Formula; Space group; Case; Method; Atomic volume [Å³/atom]; observed
CuAlSSe; I212121; -; r²SCAN; 19.9; -
orthorhombic InVO₄; -; -; PET-OMat-S (machine-learned potential); 14.4; volume = 13.53 Å³/atom (diffraction)
rhombohedral In₃GaAlN₅; R3m; +1.5% isotropic strain within the (101̄0) plane; r²SCAN; 13.9; -
tetragonal PdAuAgIn; I4̄m2; -; GGA-PBEsol; 16.9; -
tetragonal KMgAgTe₂; I4̄m2; -; SevenNet-l3i5+D3(BJ) (machine-learned potential); 29.5; -
tetragonal Mg₃Au₂In; P4/mmm; -; HSE; 19.3; -
rhombohedral Cd₂Mg₃S₂Te₃; R3m; -1% isotropic strain within the (0001) plane; PET-MAD-S 1.6 (machine-learned potential); 29.5; -
rhombohedral ordered Ge₀.₅Si₃.₅C; R3m; P = 4 GPa; HSE; 15.8; -